DFT results

| Crystal | Space group | Case | Functional | Remark | Result | experiment |
|---|---|---|---|---|---|---|
| CdZnGa4O8 | F-43m | -2.4% uniaxial strain along [110] | GFN1-xTB (tight binding) | - | volume per atom 11.8 A^3/atom | - |
| Cu3Mn | Pmmm | -3% biaxial strain in the (001) plane | DFT (PBEsol) | - | density of states within about 0.4 eV of the Fermi energy 0.637 states/eV per atom; largest local magnetic moment (spin contribution) 3.108 Bohr magnetons; avg. in-plane stress (+ = tension) -8.058 GPa | - |
| HfC | P63mc | - | HSE06@PBE | - | calculated E_gap 1.52 eV | - |
| hexagonal H₂CdO₂ | - | -0.5% isotropic strain within the (0001) plane | r2SCAN+D3(BJ) | - | volume per atom 9.7 A^3/atom | unstrained H2CdO2 (Cm): volume 9.85 Å³/atom (diffraction) |
| Tl₃As₅O₉ | No. 157 | - | DFT (PBE) | - | CBM effective mass 1.17 m_e | - |
| YAlSe3 | P63/mmc | - | revTPSS | doubtful: it includes the strain energy of another functional's geometry | total-energy difference E − E_Imma -26.17 meV/atom | - |
| ordered CuGaS₀.₇₅Se₁.₂₅ | No. 156 | - | optB86b-vdW | - | density of states within about 0.4 eV of the Fermi energy 0.419 states/eV per atom | - |
| zinc-blende CdTe | - | -2% isotropic strain within the (001) plane | Stillinger-Weber (force field) | - | volume per atom 33.3 A^3/atom | unstrained CdTe (F-43m): volume 34.01 Å³/atom (diffraction) |
| cubic BAs | - | - | GW (G0W0 from PBE) | - | calculated E_gap 1.78 eV | band gap 1.8 eV (approximate value) |
| Ge2BC2 | I4/mmm | - | DFT (PBEsol) | - | density of states within about 0.2 eV of the Fermi energy 0.148 states/eV per atom | - |
| ZB GaAs | - | -1% isotropic strain within the (001) plane | DFT (r2SCAN) | - | volume per atom 22.5 A^3/atom | unstrained GaAs (F-43m): volume 22.59 Å³/atom (diffraction) |
| ordered Cs₀.₅K₀.₅Br | No. 166 | under 2 GPa pressure | PET-OMAD-S (machine-learned potential) | - | volume per atom 36.1 A^3/atom | - |
| MgCd2ZnO4 | Pm | - | DFT (PBE) | - | mh* (harmonic average over directions) 0.385 m_e | - |
| LiCuHBr | No. 160 | - | PET-MAD-S 1.6 (machine-learned potential) | - | E_form -0.54 eV atom⁻¹ | - |
| lead gallium hydride (PbGa₂H₂) | No. 164 | - | DFT (PBEsol) | - | speed of sound (longitudinal, polycrystalline) 3.358 km s⁻¹; S-wave velocity of the polycrystalline material 1.811 km s⁻¹; Debye temperature ΘD from the average sound velocity 244.0 K | - |
| lead platinum fluoride (PbPtF₆) | No. 166 | - | DFT (PBE) | - | E_form -1.78 eV atom⁻¹ | - |